First-principles data

crystal & space group & case & theory & remark & result & experimental value \\
\hline
orthorhombic Sr2OI2 & Cmmm & - & revPBE & doubtful & hole mass (harmonic mean over directions) 0.581 m_e & - \\
3C-SiC & F-43m & +1% biaxial strain in the (111) plane & CHGNet 0.3.0 (machine-learned potential) & - & volume 10.6 Å³/atom & unstrained SiC (F-43m): volume = 10.35 Å³/atom (diffraction) \\
trigonal InGaAlP3 & P3m1 & +1.5% biaxial strain in the (11-20) plane & DFT-PBEsol & - & calculated band gap 1.01 eV & - \\
hexagonal BiVS4 & P-6m2 & +2.4% uniaxial strain along [1-100], other dimensions held & PBE+D3(BJ) & - & density of states within about 0.2 eV of the Fermi level 0.700 states/eV per atom; spin polarisation near the Fermi level -9.12 %; largest spin moment on one atom 0.920 μB; energy relative to the unstrained cell 3.273 meV/atom; uniaxial stress, positive in tension 2.308 GPa & - \\
hexagonal HgBr & P6_3mc & - & rSCAN & doubtful & density of states within about 0.2 eV of the Fermi level 0.459 states/eV per atom; mean Fermi velocity 3.542 10⁵ m/s & - \\
orthorhombic ordered NbW0.5Mo0.5 & Pmm2 & - & WC & - & calculated band gap 0.00 eV & - \\
Ag6InAu & P4/mmm & - & PET-OMAD-S (machine-learned potential) & - & bulk modulus 112 GPa & - \\
monoclinic ordered Ge0.25Si0.75O2 & P2/m & - & GW (G0W0@PBE) & - & calculated band gap 6.55 eV & - \\
rhombohedral MgCdSSe & R3m & - & PET-OMAD-S (machine-learned potential) & - & shear modulus (Hill average) 36.52 GPa; Young's modulus (Hill average) 93.42 GPa; elastic constant C11 119.2 GPa; elastic constant C12 43.98 GPa; elastic constant C13 47.52 GPa; elastic constant C33 118.3 GPa & - \\
tetragonal ordered PbS0.5Se0.5 & P4/mmm & - & DFT-PBE & - & energy relative to the R-3m structure 11.46 meV/atom & - \\
monoclinic WGeSiO6 & P2 & - & WC & doubtful: it includes the strain energy of another functional's geometry & energy of formation -1.97 eV/atom & - \\
Ge8Se3Te5 & Cm & -1.5% biaxial strain in the (001) plane & DFT-r2SCAN & - & longest distance from Se to its first shell of neighbours 3.225 Å; strain normal to the (001) plane 1.366 % & - \\